Computed values

* zinc-blende AlP: HSE06@PBE calculated largest energy gap near the Fermi level 2.335 eV, calculated HOMO-LUMO gap 2.335 eV; vs experimental value: band gap = 2.45 eV (300 K, indirect absorption edge)
* tetragonal ordered HfGe₀.₅Si₀.₅O₄ [I4̄m2, no. 119], neutral O vacancy (next to 1 Si), 36 atoms/cell: HSE06@PBE calculated largest energy gap near the Fermi level 3.829 eV, calculated HOMO-LUMO gap 3.829 eV
* AlBN2 [P-4m2], Pb substituting for Al, 1 in 8: PBEsol calculated largest energy gap near the Fermi level 2.236 eV, calculated HOMO-LUMO gap 0.140 eV
* triclinic ordered Si₀.₅Ge₀.₅ [P1, no. 1]: GFN1-xTB (tight binding) calculated largest energy gap near the Fermi level 0.371 eV, calculated HOMO-LUMO gap 0.371 eV; vs experimental value: Si0.5Ge0.5 (alloy, amorphous): optical gap = 1.45 eV (film, hydrogenated a-Si,Ge:H, about 50 at.% Ge, glow discharge, Tauc plot)